First-principles data

BiVO4 (space group P4/nbm), +2.4% uniaxial strain along [100] by r²SCAN -> volume 12.7 Å³ per atom [expt.: unstrained BiVO4 (Pbcn): volume 13.51 Å³/atom (diffraction)]